β-SnF2 (space group P212121), (001) surface, 16.3 Å film by HSEsol => calculated band gap 4.26 eV
orthorhombic BaCaO12Sr2Zr4 (space group Imm2) by BLYP => calculated band gap 3.62 eV
Pb2SSe (space group R-3m), (11-20) surface, 4.2 Å film by HSE => calculated band gap 2.30 eV; vs experimental value: bulk PbS0.5Se0.5 (alloy, Fm-3m): band gap = 0.33 eV (300 K)
(001)-oriented pyrite-type ruthenium diselenide surface, thickness t = 5.9 Å by r²SCAN => calculated band gap 0.66 eV; vs experimental value: bulk RuSe2 (Pa-3): optical gap = 1.0 eV (298 K)
tetragonal HfO6Sr2Zr (space group I4/m) by HSE => calculated band gap 5.51 eV
tetragonal AgCl2Li (space group P4/mmm) by HSE06@PBE => calculated band gap 2.84 eV
monoclinic SSeSn (space group C2/m), atomically thin sheet, layer count 2 by LDA => calculated band gap 0.73 eV; vs experimental value: SSeSn (alloy, P-3m1): band gap = 1.59 eV (nanostructure, diffuse reflectance)
(001)-oriented rock-salt strontia surface, thickness t = 10.3 Å by PBE+D4 => calculated band gap 2.61 eV; vs experimental value: bulk SrO (Fm-3m): band gap = 6.0 eV
C (space group Fd-3m), (110) surface, 11.4 Å film, hydrogen-capped by HSE => calculated band gap 2.75 eV; vs experimental value: bulk C (diamond, Fd-3m): band gap = 5.4 eV (0 K)
Fe3Co (space group Immm), (010) surface, 7.9 Å film by r²SCAN => calculated band gap 0.00 eV
monoclinic AsBi2I4S4Sb (space group Pm) by HSE06@PBE => calculated band gap 1.95 eV
(11-20)-oriented rhombohedral BInP2 surface (space group R3m), thickness t = 7.4 Å by LDA => calculated band gap 0.55 eV